{"formula": "VO2", "sg": "C2/m", "xc": "r²SCAN+U", "cell volume per atom [Å^3/atom]": 11.1, "lab value": "VO2 (P21/c): volume 9.79 Å³/atom (diffraction)"}
{"formula": "Ce2US3", "sg": "P-3m1", "xc": "r²SCAN", "cell volume per atom [Å^3/atom]": 23.5}
{"formula": "Ca2Ru2O7", "sg": "Ima2", "xc": "r²SCAN", "cell volume per atom [Å^3/atom]": 12.1}
{"formula": "HfI3", "sg": "P63/mcm", "xc": "r²SCAN+rVV10", "cell volume per atom [Å^3/atom]": 37.1}
{"formula": "NaNbSe2", "sg": "P63/mmc", "xc": "r²SCAN", "cell volume per atom [Å^3/atom]": 20.4, "lab value": "volume 20.10 Å³/atom (diffraction)"}
{"formula": "BeP2O6", "sg": "C2221", "xc": "r²SCAN", "cell volume per atom [Å^3/atom]": 12.7, "lab value": "volume 12.13 Å³/atom (diffraction)"}
{"formula": "beta-PbO", "sg": "Pbcm", "xc": "r²SCAN+rVV10", "cell volume per atom [Å^3/atom]": 19.2, "lab value": "volume 19.08 Å³/atom (diffraction)"}
{"formula": "Cu6GaO8", "sg": "Fm-3m", "xc": "r²SCAN", "cell volume per atom [Å^3/atom]": 12.2}
{"formula": "WMo2Te6", "sg": "P-6m2", "xc": "r²SCAN+rVV10", "cell volume per atom [Å^3/atom]": 26.6}
{"formula": "RhSbO4", "sg": "I41md", "xc": "r²SCAN", "cell volume per atom [Å^3/atom]": 11.2}
{"formula": "K3CaHP2O8", "sg": "C2/m", "xc": "r²SCAN", "cell volume per atom [Å^3/atom]": 13.9}
{"formula": "vesignieite BaCu3V2O8(OH)2", "sg": "C2/m", "xc": "r²SCAN", "cell volume per atom [Å^3/atom]": 11.6, "lab value": "volume 11.64 Å³/atom (diffraction)"}
{"formula": "Ba2Fe2Ti4O13", "sg": "C2/m", "xc": "r²SCAN+U", "cell volume per atom [Å^3/atom]": 12.8}
{"formula": "Y15HfO24", "sg": "C2", "xc": "r²SCAN", "cell volume per atom [Å^3/atom]": 14.8}
{"formula": "Sr6Y2Al4O15", "sg": "C2", "xc": "r²SCAN", "cell volume per atom [Å^3/atom]": 14.4}
{"formula": "rhombohedral GdOF", "xc": "r²SCAN", "cell volume per atom [Å^3/atom]": 13.8}
{"formula": "Sc7P3", "sg": "P63mc", "xc": "r²SCAN", "cell volume per atom [Å^3/atom]": 19.8}
{"formula": "alpha-CrPO4", "xc": "r²SCAN+U", "cell volume per atom [Å^3/atom]": 11.9, "lab value": "volume 11.74 Å³/atom (diffraction)"}
{"formula": "Pd(SeO3)2", "sg": "P21/c", "xc": "r²SCAN", "cell volume per atom [Å^3/atom]": 14.4}
{"formula": "TlH5P2O8", "sg": "C2/c", "xc": "r²SCAN", "cell volume per atom [Å^3/atom]": 11.6, "lab value": "volume 11.78 Å³/atom (diffraction)"}
{"formula": "Zn2GaTaN4", "sg": "Pmn21", "xc": "r²SCAN", "cell volume per atom [Å^3/atom]": 12.2}
{"formula": "BaGaAlSe4", "sg": "P4/nbm", "xc": "r²SCAN+rVV10", "cell volume per atom [Å^3/atom]": 28.6}
{"formula": "BaBr2F8", "sg": "I-4", "xc": "r²SCAN", "cell volume per atom [Å^3/atom]": 17.1}
{"formula": "KHg2O2I", "sg": "P6222", "xc": "r²SCAN+rVV10", "cell volume per atom [Å^3/atom]": 24.3}
{"formula": "NiPt3O6", "sg": "Cmmm", "xc": "r²SCAN+U", "cell volume per atom [Å^3/atom]": 11.2}
{"formula": "CaAg2F8", "sg": "P4/mcc", "xc": "r²SCAN", "cell volume per atom [Å^3/atom]": 15.0}
{"formula": "YCI", "sg": "C2/m", "xc": "r²SCAN+rVV10", "cell volume per atom [Å^3/atom]": 24.6, "lab value": "volume 24.03 Å³/atom (diffraction)"}
{"formula": "ordered Mg0.5Hg0.5Se", "sg": "Cm", "xc": "r²SCAN+rVV10", "cell volume per atom [Å^3/atom]": 27.4}
{"formula": "Li2CrCl4", "sg": "C2/c", "xc": "r²SCAN+U", "cell volume per atom [Å^3/atom]": 20.5, "lab value": "volume 20.39 Å³/atom (diffraction)"}
{"formula": "AgCrSnS4", "sg": "Imma", "xc": "r²SCAN", "cell volume per atom [Å^3/atom]": 20.6}
{"formula": "Ag4SeS", "sg": "P4mm", "xc": "r²SCAN", "cell volume per atom [Å^3/atom]": 23.5}
{"formula": "YbRh3B2", "sg": "P6/mmm", "xc": "r²SCAN", "cell volume per atom [Å^3/atom]": 13.0}